{"formula": "CdGeZn2Sn2O8", "sg": "C2/m", "xc": "PBEsol", "volume [Å³/atom]": 13}
{"formula": "1T'-MoTe2", "measured": "MoTe2 (P63/mmc): volume 24.96 Å³/atom (diffraction)", "xc": "PBE+D3(BJ)", "volume [Å³/atom]": 24}
{"formula": "Li2Zn3Te4", "sg": "P-43m, no. 215", "xc": "SevenNet-0 (machine-learned potential)", "volume [Å³/atom]": 28}
{"formula": "In2Ga4P2Sb3As", "sg": "P1", "xc": "LDA", "volume [Å³/atom]": 26}
{"formula": "Rb2CdHgF6", "sg": "Fm-3m, no. 225", "xc": "RPBE", "volume [Å³/atom]": 20}
{"formula": "cubic NaNbO3", "measured": "volume 12.24 Å³/atom (diffraction)", "xc": "LDA", "volume [Å³/atom]": 12}
{"formula": "chalcopyrite MgSiP2", "sg": "I-42d", "measured": "volume 20.65 Å³/atom (diffraction)", "xc": "optB88-vdW", "volume [Å³/atom]": 21}
{"formula": "ZrSnS4", "sg": "P2/m, no. 10", "xc": "PET-OMat-S+D3(BJ) (machine-learned potential)", "volume [Å³/atom]": 22}
{"formula": "GeBiSbTe4", "sg": "R3m, no. 160", "xc": "rev-vdW-DF2", "volume [Å³/atom]": 32}
{"formula": "TiTaSi2", "sg": "Immm", "xc": "PET-MAD-S 1.6 (machine-learned potential)", "volume [Å³/atom]": 15}
{"formula": "HfSiO4", "sg": "I41md, no. 109", "measured": "HfSiO4 (I41/amd): volume 10.73 Å³/atom (diffraction)", "xc": "LDA", "volume [Å³/atom]": 10}
{"formula": "PdPtS2", "sg": "I4122", "xc": "vdW-DF2", "volume [Å³/atom]": 21}